First-principles data

## GeSiN2O (No. 8), -2.4% equibiaxial strain in (001)
PBEsol results
average volume per atom: 12.5 Å³/atom

## Cs2PdF6 (Fm-3m)
PET-OMAD-S (machine-learned potential) results
average volume per atom: 20.1 Å³/atom
experiment: volume = 20.25 Å³/atom (diffraction)

## Zn3Sr2As2O2 (No. 139)
r²SCAN results
average volume per atom: 17.6 Å³/atom

## Ta2Si (No. 140), +1% equibiaxial strain in (100)
LDA results
average volume per atom: 15.7 Å³/atom

## NiFe3B4 (No. 8)
MACE-MPA-0 (machine-learned potential) results
average volume per atom: 7.8 Å³/atom

## AlGaCoRu (No. 99)
MACE-MPA-0 (machine-learned potential) results
average volume per atom: 12.9 Å³/atom

## NbTaK6O16 (No. 5)
MACE-MPA-0 (machine-learned potential) results
average volume per atom: 16.4 Å³/atom

## B1 MgS, +0.75% equibiaxial strain in (111)
PET-OMat-S (machine-learned potential) results
average volume per atom: 18.0 Å³/atom
experiment: unstrained MgS (Fm-3m): volume = 17.61 Å³/atom (diffraction)

## wurtzite AlP (No. 186), pressure: 3 GPa
MACE-MPA-0 (machine-learned potential) results
average volume per atom: 20.2 Å³/atom

## TaVO5 (P21/m)
PBE results
average volume per atom: 13.1 Å³/atom
experiment: TaVO5 (Pnma): volume = 16.19 Å³/atom (diffraction)

## PbSiGe2 (No. 156)
PET-MAD-S 1.6 (machine-learned potential) results
average volume per atom: 26.4 Å³/atom

## kesterite ZnCu2GeSe4, -2% [110] uniaxial strain
PET-MAD-S 1.6 (machine-learned potential) results
average volume per atom: 21.7 Å³/atom
experiment: unstrained ZnCu2GeSe4 (I-42m): volume = 21.73 Å³/atom (diffraction)